{"formula": "CsCl-type MgO", "xc": "HSE06 with spin-orbit coupling where it matters, over all directions", "conduction-band effective mass [m_e]": 0.31}
{"formula": "K16Na16HfO48Te15", "sg": "P3", "xc": "r²SCAN", "ρ_calc [g/cm^3]": 3.78, "formation energy ΔE_cp relative to the most competing phases [meV per atom]": 62, "atomization energy per atom [eV/atom]": 3.81}
{"formula": "TiCuGe", "sg": "Pnma", "xc": "r²SCAN", "ρ_calc [g/cm^3]": 7.09, "formation energy ΔE_cp relative to the most competing phases [meV per atom]": 22, "atomization energy per atom [eV/atom]": 4.61, "DOS at E_F [per eV per atom]": 0.59}
{"formula": "Ag3AsS4", "sg": "Pmn21", "xc": "r²SCAN", "ρ_calc [g/cm^3]": 4.84, "formation energy ΔE_cp relative to the most competing phases [meV per atom]": -2, "atomization energy per atom [eV/atom]": 3.06}
{"formula": "PbK2Cl4", "sg": "Pbam", "xc": "DD-r2SCANH with spin-orbit coupling", "DD-r²SCANH E_g(min. direct) − E_g(fundamental) [eV]": 0.41}
{"formula": "YCuSn2", "sg": "Cmcm", "xc": "r²SCAN", "enthalpy of formation [eV/atom]": -0.40}
{"formula": "Rb2MoO4", "sg": "Pnma", "case": "(001) surface", "xc": "r²SCAN", "E_vac − E_VBM [eV]": 5.87}
{"formula": "(110) Ga7InAs8 surface", "sg": "F-43m", "xc": "r²SCAN", "remark": "on the GaAs side of (110), C next to Ga, H to As", "r²SCAN co-adsorption energy of adjacent CH4 fragments [eV]": 0.80}
{"formula": "NdCaTe2", "sg": "P4/mmm", "xc": "r2SCAN+rVV10", "shear modulus G [GPa]": 30, "Young's modulus [GPa]": 77}
{"formula": "AgLaOSe", "sg": "P4/nmm", "xc": "r²SCAN", "enthalpy of formation [eV/atom]": -2.23}
{"formula": "TaHgTe2", "sg": "R-3m", "xc": "r2SCAN+rVV10", "shear modulus G [GPa]": 16, "Young's modulus [GPa]": 41}
{"formula": "MnP-type IrSi", "sg": "Pnma", "xc": "r²SCAN", "mean formation energy of a set of vacancies [eV]": 1.76}
{"formula": "Ba2GeTe2Se2", "sg": "P21/m", "xc": "HSE06", "calculated smallest direct band-gap energy E_g,dir [eV]": 1.57, "calculated band gap including spin-orbit coupling [eV]": 1.40}
{"formula": "Dy3Co6Sn5", "sg": "Immm", "xc": "r2SCAN+rVV10", "Wulff shape elongation": 1.07, "flatness of the equilibrium crystal shape": 1.072, "average surface energy γ_avg of the Wulff particle [J/m²]": 1.51, "5 nm particle formation energy [eV/atom]": -0.153, "sphericity of the Wulff shape": 0.95}
{"formula": "cubic perovskite TaSrO3", "case": "N at an interstitial site", "xc": "r²SCAN", "excess volume of the cell with one added N atom over the pristine cell [Å^3]": -2.8, "Δμ_tot of the cell upon incorporation of a single N atom [μB]": 0.00}
{"formula": "(100) BiAu3N20O56 surface", "sg": "P-1", "xc": "r2SCAN+rVV10", "surface energy per unit area [J/m²]": 0.30}
{"formula": "Nd5AsSe5", "sg": "C2/m", "xc": "r²SCAN", "remark": "4f moments left out", "net spin moment [μB per atom]": 0.00}
{"formula": "Sn7Sc3", "sg": "Cmmm", "case": "face: (0 1 0)", "xc": "r²SCAN", "minimum surface energy among terminations of the (010) plane [J/m²]": 0.39, "work function of the most stable (010) termination [eV]": 4.24}
{"formula": "Pd7Se2", "sg": "P21/c", "xc": "r²SCAN", "enthalpy of formation [eV/atom]": -0.17}
{"formula": "stannite-type SnHgCu2Se4", "xc": "r2SCAN+rVV10", "ρ_calc [g/cm^3]": 6.52, "formation energy ΔE_cp relative to the most competing phases [meV per atom]": 6, "atomization energy per atom [eV/atom]": 3.21, "DOS at E_F [per eV per atom]": 0.01, "expt.": "density = 6.514 g/cm³ (tetragonal, calculated from lattice parameters, X-ray)"}
{"formula": "AgTi3N", "sg": "Cmcm", "xc": "r²SCAN", "ρ_calc [g/cm^3]": 6.19, "formation energy ΔE_cp relative to the most competing phases [meV per atom]": 58, "atomization energy per atom [eV/atom]": 5.18, "DOS at E_F [per eV per atom]": 0.78}
{"formula": "Bi2PdCa3", "sg": "Pnma", "xc": "r²SCAN", "shear modulus G [GPa]": 24, "Young's modulus [GPa]": 60}
{"formula": "La3Ni13B2", "sg": "P6/mmm", "case": "(0001) surface", "xc": "r²SCAN", "E_ad of H using r²SCAN [eV]": -0.913, "ΔE_CO* (r2SCAN) [eV]": -2.19, "r²SCAN adsorption energy difference ΔE_H − ΔE_CO [eV]": 1.28}
{"formula": "BeTaB", "sg": "P-6m2", "xc": "r²SCAN", "net spin moment [μB per atom]": 0.00}
{"formula": "Al2InP3", "sg": "Cc", "case": "H at an interstitial site", "xc": "r2SCAN, against HSE06's band edges", "donor level below the CBM [eV]": 0.93, "distance of the deepest charge transition level from the closer band edge [eV]": 0.93, "acceptor ionization energy ΔE_A from the valence band edge [eV]": 1.39, "H⁺ interstitial formation energy at the valence band edge [eV]": 0.72}
{"formula": "spinel Ga2ZnO4", "sg": "Fd-3m", "xc": "r2SCAN+rVV10", "ρ_calc [g/cm^3]": 6.23, "formation energy ΔE_cp relative to the most competing phases [meV per atom]": -61, "atomization energy per atom [eV/atom]": 4.81, "expt.": "density = 6.08 g/cm³ (spinel, X-ray density)"}
{"formula": "(1-11) NbBi24Sb7S48 surface", "sg": "P1", "xc": "r2SCAN+rVV10", "surface energy per unit area [J/m²]": 0.40}
{"formula": "(001) NbScP surface", "sg": "Pnma", "xc": "LDA", "surface energy per unit area [J/m²]": 2.18}
{"formula": "Pd4YCa3", "sg": "P4/mmm", "xc": "r²SCAN", "net spin moment [μB per atom]": 0.00}
{"formula": "corundum-type Mg4Ta2O9", "sg": "P-3c1", "xc": "r²SCAN", "cell volume per atom [Å^3/atom]": 10.7, "expt.": "volume = 10.82 Å³/atom (diffraction)"}
{"formula": "Th3P4-type U3Sb4", "xc": "the Hubbard-I limit (on PBEsol, with multiplets scaled as the lanthanides' are)", "f-ion valence in the Hubbard-I approximation": 4, "energy to transfer an electron from the valence band to the f shell (Hubbard-I) [eV]": 0.1}
{"formula": "CrIn7As8S32", "sg": "C2", "xc": "r2SCAN+rVV10", "shear modulus G [GPa]": 11, "Young's modulus [GPa]": 29}